| crystal | symmetry | case | theory | remark | volume per atom [Å^3/atom] | experiment |
|---|---|---|---|---|---|---|
| β-N4Si3 | - | external pressure of 9 GPa | GFN1-xTB (tight binding) | - | 10.9 | N4Si3 (P63/m) at ambient pressure: volume = 10.40 Å³/atom (295 K, diffraction) |
| MoPd3 | I4/mmm, No. 139 | - | DFT (PBEsol) | - | 14.5 | - |
| Al3As2InP2 | R3m, No. 160 | - | PBEsol+D3(BJ) | - | 22.3 | - |
| Ga2AlAs3 | F222 | - | HISS | - | 18.4 | - |
| AgLaO8W2 | I-4, No. 82 | - | PET-OMAD-S (machine-learned potential) | - | 14.0 | - |
| Ga2Mn | P6/mmm, No. 191 | - | DFT (PBEsol) | - | 14.6 | - |
| At2CsFr | P4/mmm, No. 123 | - | optB88-vdW | - | 51.7 | - |
| Cu2RuTi | P4/mmm, No. 123 | - | DFT-LDA | - | 12.3 | - |
| MgLu2O4 | Imma | - | BEEF-vdW | - | 13.8 | - |
| Co4Al3Si | P4/mmm | - | DFT-LDA | doubtful | 10.8 | - |
| Ag5Y | P4/mmm, No. 123 | - | MACE-MPA-0 (machine-learned potential) | - | 20.1 | - |
| Sr2AuAs | R-3m | - | r2SCAN meta-GGA | - | 32.5 | - |
| BrClH2K4 | P2/m, No. 10 | -3% (001) biaxial strain | r2SCAN meta-GGA | - | 27.4 | - |
| Se2Ti | Pbcn, No. 60 | -1.6% (001) biaxial strain | DFT (PBEsol) | - | 20.5 | unstrained Se2Ti (P-3m1): volume = 21.60 Å³/atom (diffraction) |
| Ti2Se | P63/mmc | -2.4% biaxial strain in the (0001) plane | LAK | - | 17.6 | unstrained Ti2Se (Pnnm): volume = 16.46 Å³/atom (diffraction) |
| AgInPdZn | F-43m, No. 216 | - | HSE06 hybrid DFT | - | 16.8 | - |
| CdS2Te3Zn4 | R3m, No. 160 | -1.6% (10-10) biaxial strain | MACE-MPA-0+D3(BJ) (machine-learned potential) | - | 25.5 | - |
| Ge | Cmcm, No. 63 | - | DFT-LDA | - | 23.6 | Ge (Fd-3m): volume = 22.64 Å³/atom (298 K, diffraction) |
| HfO8SiSn2 | C2/m, No. 12 | - | AM05 | - | 11.1 | - |
| MgNi2AuN | P4/mmm | - | AM05 | - | 11.8 | - |
| c-BN | - | - | DFT-LDA | - | 5.7 | volume = 5.91 Å³/atom (diffraction) |
| CdMgS3Sn | P3m1, No. 156 | -0.5% (11-20) biaxial strain | HSE06 hybrid DFT | - | 20.8 | - |
| S2Se2TaW | P3m1, No. 156 | - | rVV10 | - | 20.7 | - |
| Cd2HgMgTe4 | Pmm2, No. 25 | - | HISS | - | 34.4 | - |